Simulation summary

Formula & Symmetry & Case & Functional & Computed lowest direct band-gap energy E$_{dir}$ [eV] & measured \\
\hline
HfSnO$_4$ & P-4m2, #115 & - & GGA-PBE & 1.711 & - \\
KAlZr$_2$O$_6$ & Amm2, #38 & - & GGA-PBEsol & 3.574 & - \\
β-quartz GeO2 & P6222 & at 6 GPa & HSE06@PBE & 5.364 & GeO2 (rutile, P42/mnm) at ambient pressure: band gap 4.6 eV \\
MgTe & P6$_3$/mmc, #194 & P = 8 GPa & GW (G₀W₀@PBE) & 1.715 & MgTe (F-43m) at ambient pressure: band gap 3.6 eV \\
Hg$_3$Bi$_2$S$_2$Cl$_8$ & C2/m, #12 & -2% (001) biaxial strain & PBE0@PBE & 4.992 & unstrained Hg3Bi2S2Cl8 (C2/m): band gap 3.26 eV (optical measurement) \\
BaSrHf2O6 & P4/mmm & - & PBE0 & 6.199 & - \\
calcite-type MgCO$_3$ & - & - & PBE0 & 8.418 & - \\
Ba$_2$LaSbO$_6$ & R-3, #148 & under biaxial strain of +2% in the (0001) plane, other dimensions fixed & PBE0@PBE & 6.016 & - \\
SnSb$_2$Se$_2$Te$_2$ & - & 2D sheet, +1.6% uniaxial strain along the shortest lattice vector & HSE06@PBE & 0.800 & - \\
InAlO3 & R3m & -3% biaxial strain in the (11-20) plane & GW (G₀W₀@PBE) & 4.380 & - \\
K$_4$CdP$_2$ & R-3m, #166 & +1.6% uniaxial deformation along [11-20] & HSE06@PBE & 1.521 & - \\
GaB2N2P & P3m1 & - & PBE0 & 2.514 & - \\
wurtzite InP & P6$_3$mc, #186 & +1.6% uniaxial deformation along [1-100] & HSE06@PBE & 1.336 & InP (P63mc): band gap 1.42 eV (nanostructure, 300 K, photoluminescence) \\
ZnSiO3 & R32 & +2% biaxial strain in the (0001) plane, other dimensions held & HSE06@PBE & 5.323 & - \\
La$_2$ScInO$_6$ & P2$_1$/c, #14 & - & vdW-DF-C09 & 4.314 & - \\
Ga2AlP2N & P3m1 & -1.5% biaxial strain in the (11-20) plane & PBE0 & 0.575 & - \\